How well do first-principles methods describe Sn2P2S6 (P21/c)?

Volume. Calculations give 24.27 Å³/atom with DFT-PBE, 24.22 Å³/atom with PET-OMat-S (machine-learned potential), 24.68 Å³/atom with MACE-MPA-0 (machine-learned potential), 23.97 Å³/atom with DFT-r2SCAN and 22.98 Å³/atom with r²SCAN+rVV10. In the lab it is 22.66 Å³/atom (diffraction).